Calculations on cubic CsKAgInCl6 (space group F-43m) with PBEsol yield an atomic volume of 27.4 Å^3/atom.
With PBEsol, we obtain for orthorhombic ordered Zr0.5Ti0.5O2 (space group Pmn2_1) an atomic volume of 18.8 Å^3/atom.
With SevenNet-0 (machine-learned potential), we obtain for rock-salt ScN (space group Fm-3m) an atomic volume of 11.5 Å^3/atom. In experiments on it, the volume is 10.94 Å³/atom (diffraction).
Calculations on SiO2 (space group P6222) with PBEsol yield an atomic volume of 13.9 Å^3/atom. When it is measured, the volume is 13.23 Å³/atom (diffraction).
Calculations on hexagonal YCl3 (yttrium(III) chloride) (space group P6_3/m) with PBE yield an atomic volume of 31.2 Å^3/atom. In experiments on YCl3 (C2/m), the volume is 31.05 Å³/atom (diffraction).
Calculations on chalcopyrite copper gallium telluride with PET-OMAD-S (machine-learned potential) yield an atomic volume of 26.9 Å^3/atom.
Calculations on monoclinic ordered GeS0.5Se0.5 (space group Pm) with rev-vdW-DF2 yield an atomic volume of 22.3 Å^3/atom.
Calculations on SnGe2SeTe2 (space group P3m1) with PET-MAD-S 1.6 (machine-learned potential) yield an atomic volume of 28.3 Å^3/atom.